r2SCAN+rVV10 predicts that Hf2V6SiGe3 (space group C2, monoclinic) has a density of states within about 0.4 eV of the Fermi level of 0.821 states/eV per atom.
DFT-r2SCAN gives Cr3Al4In4 (space group Cm, monoclinic) (remark: not the ground state) a density of states within about 0.4 eV of the Fermi level of 0.510 states/eV per atom, a spin polarisation near the Fermi level of 0.63 % and a largest spin moment on one atom of 3.610 μB.
DFT-r2SCAN gives Ca2SiTe4 (space group Cmmm, orthorhombic) a density of states within about 0.4 eV of the Fermi level of 0.214 states/eV per atom.
DFT (LDA) gives Y2FeC (space group Immm, orthorhombic) (ferromagnetic (001) sheets with alternating magnetization) a density of states within about 0.4 eV of the Fermi level of 0.923 states/eV per atom and a largest spin moment on one atom of 0.407 μB.
rSCAN predicts that Ti3Ru2Cu (space group P4/mmm, tetragonal) has a density of states within about 0.4 eV of the Fermi level of 0.645 states/eV per atom.
optPBE-vdW gives Co2Cu2In2BiSb (space group P1) (P1 order with 50% unlike pairs) a density of states within about 0.4 eV of the Fermi level of 0.608 states/eV per atom.
DFT-PBEsol gives RuNi5Si6 (space group Pmm2) a density of states within about 0.4 eV of the Fermi level of 0.274 states/eV per atom, a shear modulus (Hill average) of 92.90 GPa, a Young's modulus (Hill average) of 241.5 GPa, a Poisson's ratio (Hill average) of 0.300, a longitudinal speed of sound in a polycrystal of 6.956 km/s and a transverse speed of sound in a polycrystal of 3.720 km/s.
BEEF-vdW predicts that tetragonal Nb5Ge3 (5 GPa) has a density of states within about 0.4 eV of the Fermi level of 0.448 states/eV per atom.
DFT-r2SCAN gives Ti2FePtNi4Pd4 (space group P1) a density of states within about 0.4 eV of the Fermi level of 0.480 states/eV per atom, a spin polarisation near the Fermi level of -46.23 % and a largest spin moment on one atom of 3.455 μB.
DFT-r2SCAN predicts that Ni2AuCuIn8 (space group P422, tetragonal) (strained +2.25% in shear between [001] and [110]) has a density of states within about 0.4 eV of the Fermi level of 0.406 states/eV per atom, an energy relative to the unstrained cell of 0.375 meV/atom and a shear stress of 0.272 GPa.
DFT-HSE06 gives Y3Ir3Sn (space group Cmcm, orthorhombic) (keeping the Y3Co3Sn lattice) a density of states within about 0.4 eV of the Fermi level of 0.474 states/eV per atom.
optPBE-vdW predicts that Cd3Hg4S3Se4 (space group R3m, rhombohedral) (remark: doubtful) has a density of states within about 0.4 eV of the Fermi level of 0.369 states/eV per atom.
DFT-PBEsol predicts that Fe3Zn (space group R-3m, rhombohedral) (spin polarisation off) has a density of states within about 0.4 eV of the Fermi level of 1.437 states/eV per atom and an energy relative to the ferromagnetic start of 37.51 meV per Fe atom.
DFT-PBEsol gives TaWN2 (space group P-3m1) (on the lattice of TaNbN2) a density of states within about 0.4 eV of the Fermi level of 0.373 states/eV per atom.
DFT-r2SCAN predicts that Ba5Mn5O13 (space group P4/m) has a density of states within about 0.4 eV of the Fermi level of 0.103 states/eV per atom, a spin polarisation near the Fermi level of 99.20 % and a largest spin moment on one atom of 3.352 μB.
v2-sregTM predicts that HfZrV2Se8 (space group P2/m) (at 4 GPa) has a density of states within about 0.4 eV of the Fermi level of 0.445 states/eV per atom, a spin polarisation near the Fermi level of 62.20 % and a largest spin moment on one atom of 1.252 μB.
DFT-PBEsol predicts that Hf3Zr2CrN6 (space group P2/m, monoclinic) (+2% [100] uniaxial strain, lateral dimensions fixed) has a density of states within about 0.4 eV of the Fermi level of 0.348 states/eV per atom, a spin polarisation near the Fermi level of -5.43 %, a largest spin moment on one atom of 2.086 μB, an energy relative to the unstrained cell of -22.58 meV/atom and a uniaxial stress, positive in tension of 7.624 GPa.
DFT-PBEsol predicts that ZrFe2Pd9 (space group P4/mmm) has a density of states within about 0.4 eV of the Fermi level of 0.870 states/eV per atom, a spin polarisation near the Fermi level of -37.01 % and a largest spin moment on one atom of 3.303 μB.
DFT-HSE06 predicts that WFeRu6 (space group P4/mmm, tetragonal) (strained +3.38% in shear between [001] and [110]) (remark: not the ground state) has a density of states within about 0.4 eV of the Fermi level of 0.829 states/eV per atom and a largest spin moment on one atom of 3.421 μB.
DFT (LDA) gives NaHg (space group Pmma) (at 4 GPa, started as Cmcm) a density of states within about 0.4 eV of the Fermi level of 0.370 states/eV per atom.
DFT-r2SCAN gives strontium molybdate(IV) (SrMoO3) (space group Imma, orthorhombic) ((001) in-plane biaxial strain of +1.6%) a density of states within about 0.4 eV of the Fermi level of 0.388 states/eV per atom, an energy relative to the unstrained cell of 5.989 meV/atom and a mean in-plane stress, positive in tension of 4.768 GPa.
DFT-PBEsol predicts that hematophanite (Pb4Fe3O8Cl) (6 GPa) has a density of states within about 0.4 eV of the Fermi level of 0.419 states/eV per atom, a spin polarisation near the Fermi level of -67.09 % and a largest spin moment on one atom of 3.293 μB. When Pb4Fe3O8Cl (P4/mmm) at ambient pressure is measured, the ordered moment is 3.94 μB (for Fe, 10 K, neutron powder diffraction).
DFT-HSE06 gives Hf4ZrSe8Te2 (space group P3m1) (at 6 GPa) a density of states within about 0.4 eV of the Fermi level of 0.130 states/eV per atom.
DFT-PBEsol predicts that Ru2Co2Al7 (space group C2/m, monoclinic) has a density of states within about 0.4 eV of the Fermi level of 0.564 states/eV per atom.